Q: What does HSE06+D3 give for C3H9ClSi (P21/m, monoclinic) (+5.4% [001]/[010] shear strain)?
A: The computed smallest direct gap is 7.231 eV, the strain-induced change in total energy is 0.322 meV/atom and the shear stress τ is 0.192 GPa.

Q: What does MACE-MPA-0 (machine-learned potential) give for MgCd3Zn2O6 (Cm, monoclinic) (remark: without LO-TO splitting)?
A: The highest optical phonon frequency at Γ is 550 cm^-1.

Q: What does r2SCAN give for Al2TeS (P4/mmm, tetragonal)?
A: The D_calc is 4.133 g cm⁻³, the average nearest-neighbour interatomic distance is 2.776 Å, the lattice parameter a is 3.931 Å, the lattice constant c is 5.553 Å and the average distance from the Al site to its 6 nearest neighbors is 2.779 Å.

Task: estimate the PBEsol result for Mg2Hg3SSe4 (R3m, rhombohedral).
Answer: volume per atom 27 Å^3/atom

Q: What does r2SCAN+rVV10+SOC give for Pd3In2Sn3 (R-3m)?
A: The density of electronic states g(E) within roughly 0.2 eV on either side of the Fermi level is 0.337 states/eV per atom.

Task: estimate the r2SCAN result for La4AsS7 (P-4m2, tetragonal).
Answer: density of electronic states g(E) within roughly 0.4 eV on either side of the Fermi level 0.172 states/eV per atom, shear modulus (VRH average) 41.94 GPa, Young's modulus (Voigt–Reuss–Hill average) 107.6 GPa, elastic stiffness coefficient c11 147.8 GPa, elastic stiffness coefficient c12 62.18 GPa and elastic stiffness coefficient c13 45.28 GPa

Q: What does r2SCAN+SOC give for Sn8Pb (I4/mmm) (remark: doubtful: it includes the strain energy of another functional's geometry)?
A: The ΔH_f is 0.2 eV/atom.

Q: What does HSE06 give for Gd2CuO4 (I4/mmm, tetragonal) (pressure: 4 GPa) (remark: doubtful: a missing or small moment may come from starting with too little spin, or none)?
A: The magnetic moment is 2.0 μ_B/atom.

Q: What does mBJ give for Ca2OPo (P4/nmm, tetragonal)?
A: The reciprocal of the direction-averaged inverse hole effective mass is 0.765 m₀.

Experimentally, C7H9N (C2/c) at ambient pressure has a volume of 9.41 Å³/atom (150 K, diffraction).
Task: estimate the HSE06+D3 result for C7H9N (C2/c, monoclinic) (pressure: 6 GPa).
Answer: volume per atom 7 Å^3/atom

Task: estimate the HSE06 result for MgZn7S7Se (P3m1).
Answer: computed bandgap 3.0 eV

Task: estimate the PBEsol result for K4Ta3NbO12 (Im-3m, cubic) ((111)-plane biaxial strain: +2%).
Answer: computed bandgap 1.8 eV

Task: estimate the PBEsol result for NbCo2 (P63/mmc, hexagonal) ((0001)-plane biaxial strain: +1.6%).
Answer: strain along the (0001) plane normal -1.188 %

Q: What does PBEsol give for Ni3AuSn2Sb (Cm, monoclinic)?
A: The density of electronic states g(E) within roughly 0.2 eV on either side of the Fermi level is 0.475 states/eV per atom.

Experiment gives GeO2 (amorphous) a density of 3.629 g/cm³.
Q: What does r2SCAN give for GeO2 (P63/mmc, hexagonal)?
A: The D_calc is 2.789 g cm⁻³, the average nearest-neighbour interatomic distance is 1.716 Å, the lattice parameter a is 5.606 Å, the lattice constant c is 9.157 Å and the average distance from the Ge site to its 4 nearest neighbors is 1.717 Å.

Q: What does PBEsol give for Hf4CN3 (C2/c, monoclinic) (+3% [010]/[100] shear strain)?
A: The density of electronic states g(E) within roughly 0.4 eV on either side of the Fermi level is 0.260 states/eV per atom, the strain-induced change in total energy is 5.838 meV/atom and the shear stress τ is 5.343 GPa.

In the lab, unstrained MnCo2Si (full-Heusler, Fm-3m) shows a band gap of 0 eV (metallic, no gap).
Q: What does LDA give for Heusler MnCo2Si (Fm-3m) (-1% biaxial strain in the (111) plane)?
A: The computed bandgap is 0.0 eV.

Measurements on unstrained UPtSn (F-43m) find a volume of 24.14 Å³/atom (diffraction).
Task: estimate the r2SCAN result for UPtSn (P-62m) (+1.5% uniaxial strain along [1-100]).
Answer: volume per atom 23 Å^3/atom

Task: estimate the PBEsol result for AmOCl (P4/nmm, tetragonal) (+2.25% uniaxial deformation along [110]).
Answer: magnetic moment 2.0 μ_B/atom

Task: estimate the r2SCAN result for LaY3Si4 (Pm, monoclinic) (Amm2 ordered phase, 39% dissimilar pairs).
Answer: density of electronic states g(E) within roughly 0.4 eV on either side of the Fermi level 0.555 states/eV per atom

Q: What does r2SCAN give for AgBGeS4 (I-4, tetragonal)?
A: The reciprocal of the direction-averaged inverse hole effective mass is 2.164 m₀ and the median optical transition energy E_med is 5.732 eV.

Task: estimate the PBEsol result for corundum-type V2O3 (R-3c, rhombohedral) (+1% biaxial (11-20) strain at constant perpendicular cell length) (remark: doubtful).
Answer: reflectivity at 589 nm 51.75 %, refractive index n (λ = 589 nm) 2.130, optical constant k at λ = 589 nm 2.804, refractive index n (λ = 193 nm) 2.418 and optical constant k at λ = 193 nm 1.183

Task: estimate the LDA result for TiAg2Al (Fm-3m).
Answer: elastic stiffness coefficient c44 85.90 GPa and ν_VRH 0.390

Task: estimate the WC result for CsRbReO4 (I-4, tetragonal).
Answer: magnetic moment 0.1 μ_B/atom

Task: estimate the LDA result for SrHfP2O8 (P-3).
Answer: reciprocal of the direction-averaged inverse hole effective mass 2.128 m₀

Task: estimate the PBEsol result for La4GeAsTe2 (P2/m, monoclinic) (remark: without LO-TO splitting).
Answer: highest optical phonon frequency at Γ 165 cm^-1

Q: What does RPA@PBEsol give for TaRh (P4/mmm) (remark: doubtful: it includes the strain energy of another functional's geometry)?
A: The ΔH_f is -0.5 eV/atom.

Task: estimate the PBEsol result for Ti4AuC2As (P-6m2, hexagonal) (+4.5% uniaxial deformation along [11-20]).
Answer: volume per atom 13 Å^3/atom

Q: What does HSE06 give for CoAl2SO8 (Cmmm, orthorhombic) (+1.6% biaxial (001) strain at constant perpendicular cell length) (remark: doubtful: two programs disagree under PBEsol)?
A: The strain-induced change in total energy is 5.934 meV/atom.

Task: estimate the r2SCAN+rVV10 result for Ru2As2TeSe (P-1, triclinic) (lattice fixed to that of Fe2As2TeSe) (remark: doubtful).
Answer: reciprocal of the direction-averaged inverse hole effective mass 0.584 m₀

Q: What does r2SCAN give for Hf3Si (Cmcm, orthorhombic)?
A: The density of electronic states g(E) within roughly 0.2 eV on either side of the Fermi level is 0.526 states/eV per atom.

In experiments on Fe2CoGe (F-43m), the saturation moment per atom is 1.35 μB (polycrystal, 5 K, SQUID magnetometry at 5 T).
Task: estimate the WC result for Fe2CoGe (F-43m).
Answer: magnetic moment 1.3 μ_B/atom